{"compound": "Nb2MoN3 (niobium molybdenum nitride)", "space_group": "P-6m2, hexagonal", "system": "under uniaxial strain of +3% in the [1-100] direction", "method": "PBEsol", "average volume per atom [A^3/atom]": 10.4}
{"compound": "FeSi-type OsSi", "space_group": "P213", "lab value": "volume = 13.22 Å³/atom (diffraction)", "method": "LDA", "average volume per atom [A^3/atom]": 13.1}
{"compound": "Ni4AgCuBi2 intermetallic", "space_group": "Pm, monoclinic", "method": "PET-OMat-S (machine-learned potential)", "remark": "doubtful: it relaxed to a cell whose proportions differ from the given one's by over 8%", "average volume per atom [A^3/atom]": 16.4}
{"compound": "Ti3TaNb4Ru8 intermetallic", "space_group": "P4mm, tetragonal", "system": "at p = 4 GPa", "method": "r²SCAN", "average volume per atom [A^3/atom]": 15.0}
{"compound": "ZrWO5 (zirconium tungsten oxide)", "space_group": "Pm, monoclinic", "method": "rev-vdW-DF2", "average volume per atom [A^3/atom]": 13.6}
{"compound": "WSn3S3Se5", "space_group": "P3m1", "method": "LDA", "average volume per atom [A^3/atom]": 22.1}
{"compound": "Ge (germanium)", "space_group": "Ia-3, cubic", "lab value": "Ge (Fd-3m): volume = 22.64 Å³/atom (298 K, diffraction)", "method": "PBE", "average volume per atom [A^3/atom]": 22.0}
{"compound": "Al3In3P2Sb4", "space_group": "P3m1, trigonal", "system": "at p = 2 GPa", "method": "MACE-MPA-0 (machine-learned potential)", "average volume per atom [A^3/atom]": 28.4}
{"compound": "alpha-tungsten trioxide", "space_group": "P4/nmm, tetragonal", "lab value": "volume = 13.83 Å³/atom (diffraction)", "method": "optB88-vdW", "average volume per atom [A^3/atom]": 14.0}
{"compound": "Ge4SiSn3", "space_group": "P3m1, trigonal", "method": "PBEsol", "average volume per atom [A^3/atom]": 26.6}
{"compound": "Al5As3P2", "space_group": "R3m, rhombohedral", "method": "r²SCAN", "average volume per atom [A^3/atom]": 21.9}
{"compound": "wurtzite gallium antimonide", "method": "PET-OMat-S (machine-learned potential)", "average volume per atom [A^3/atom]": 30.0}